Calculated properties

crystal & symmetry & case & functional & remark & result & experiment \\
\hline
tongbaite (Cr$_3$C$_2$) & - & - & optB86b-vdW & - & polycrystalline shear modulus G 175 GPa; isotropic Young's modulus 447 GPa; Poisson's ratio of a randomly oriented polycrystal 0.276; C11 500 GPa; C12 229 GPa; C13 243 GPa & shear modulus 182 GPa (polycrystal, ultrasonic interferometry), Young's modulus 400 GPa (orthorhombic, approximate value), Poisson's ratio 0.26 (polycrystal, ultrasonic interferometry) \\
ZnAs & Pbca & - & r²SCAN & - & cohesive energy E$_{coh}$ 2.37 eV atom⁻¹ & - \\
In$_2$BP$_3$O$_{12}$ & P6$_3$/m & on the r2SCAN structure & G0W0@r2SCAN & - & calculated energy gap 7.5 eV & - \\
LaAu$_2$Ge$_2$ & I4/mmm & - & revPBE & - & longitudinal elastic wave velocity 3.45 km/s; transverse acoustic velocity 1.71 km/s; characteristic Debye temperature Θ 203 K & - \\
ottemannite Sn$_2$S$_3$ & - & - & HSEsol & - & a-axis lattice constant 8.894 Å; cell length b 3.733 Å; unit cell dimension c 14.020 Å & a = 8.864, b = 3.747, c = 14.02 Å (diffraction, on the paper's own axes) \\
Cs$_2$ZnGe$_3$Te$_8$ & P2$_1$2$_1$2$_1$ & - & r2SCAN+rVV10 & - & cohesive energy E$_{coh}$ 3.02 eV atom⁻¹ & - \\
orthorhombic PtGe & - & - & RPBE & - & atomic volume 17 A^3/atom & volume 16.08 Å³/atom (diffraction) \\
Ca3Ga3TaSi2O14 & P321 & - & vdW-DF2 & - & C33 196 GPa; C44 14.7 GPa; C66 37.4 GPa & C33 218.3 GPa (4.2 K, ultrasonic pulse-echo), C44 41.5 GPa (impedance and pulse-echo), C66 44.2 GPa (langasite type, single crystal, 298 K, resonance-antiresonance) \\
Tl$_2$TeBr$_6$ & P4/mnc & - & r2SCANh & - & E$_f$ -0.7 eV atom⁻¹ & - \\
CdIn2S4 & Fd-3m & - & HSE06 & - & a-axis lattice constant 10.906 Å & a = 10.797 Å \\
K$_2$SO$_4$ & Pnma & - & B3LYP & - & C33 46.9 GPa; C44 5.3 GPa; C66 17.0 GPa & - \\
SrFe2As2 & I4/mmm & - & r²SCAN & in its own antiferromagnetic order & total magnetic moment per atom 0.0 μB per atom & - \\
rock-salt SnTe & Fm$\bar{3}$m & - & PBE0 & - & C33 126 GPa; C44 17.7 GPa; C66 17.7 GPa & C44 11.72 GPa (298 K) \\
TlCl & Pm-3m & - & PBE & - & calculated smallest valence-to-conduction band separation at the same k-point 2.20 eV & smallest direct gap 3.42 eV \\
rhombohedral TiF3 & R-3c & - & optB86b-vdW & - & total magnetic moment per atom 0.2 μB per atom & - \\
half-Heusler MnIrSn & - & - & r2SCAN+D4 & - & atomic volume 19 A^3/atom & volume 19.69 Å³/atom (diffraction) \\